crystal & symmetry & case & theory & volume [Å^3/atom] & measured \\
\hline
ZrCu2In & Fm-3m & - & DFT-LDA & 15.4 & volume = 16.15 Å³/atom (diffraction) \\
tetragonal Al3Ag & P4/mmm & - & MACE-MPA-0 (machine-learned potential) & 16.7 & - \\
rock-salt PbSe & Fm-3m & -1% uniaxial strain along [001] & GGA-PBE & 29.7 & unstrained PbSe (Fm-3m): volume = 28.45 Å³/atom (120 K, diffraction) \\
trigonal SrGaSiH & P3m1 & - & GGA-PBEsol & 18.1 & volume = 19.00 Å³/atom (diffraction) \\
cubic CoTi2 & Fm-3m & - & GGA-PBEsol & 15.5 & CoTi2 (Fd-3m): volume = 12.70 Å³/atom (diffraction) \\
Au2S & Pn-3m & - & LAK & 25.6 & volume = 21.09 Å³/atom (diffraction) \\
trigonal YAl2Si2 & P-3m1 & - & GGA-PBEsol & 19.6 & volume = 20.06 Å³/atom (diffraction) \\
trigonal WMoCSi & P3m1 & - & DFT-LDA & 12.1 & - \\
GaAs & - & at 1 GPa & r²SCAN & 22.6 & GaAs (F-43m) at ambient pressure: volume = 22.59 Å³/atom (diffraction) \\
hexagonal HfVNb2N4 & P-6m2 & - & GGA-PBE & 10.6 & - \\
BaAlSiH & P3m1 & -2.4% uniaxial strain along [0001] & revPBE+D3(BJ) & 19.8 & - \\
Li3Sb & Fm-3m & - & rev-vdW-DF2 & 17.7 & volume = 17.75 Å³/atom (diffraction) \\
zinc-blende SiGe & - & (001) in-plane biaxial strain of -0.5% & GFN1-xTB (tight binding) & 23.0 & - \\
SnSiO4 & I-4 & -1.2% uniaxial strain along [001] & PET-OMat-S (machine-learned potential) & 18.4 & - \\
hexagonal NbTaRuC & P-6m2 & - & GGA-PBEsol & 13.5 & - \\
tetragonal Mg2Ag2BiSb & P-4m2 & - & PET-OMAD-S (machine-learned potential) & 23.4 & - \\